Calculated properties

Formula & Space group & experiment & Theory & Mean atomic volume [Å^3/atom] \\
\hline
Cu2ZnSnS4 & I-42m & Cu2ZnSnS4 (I-4): volume 20.02 Å³/atom (293 K, diffraction) & ωB97X & 20.4 \\
Sr2La6LiMg3 & I4mm & - & PBEsol & 33.9 \\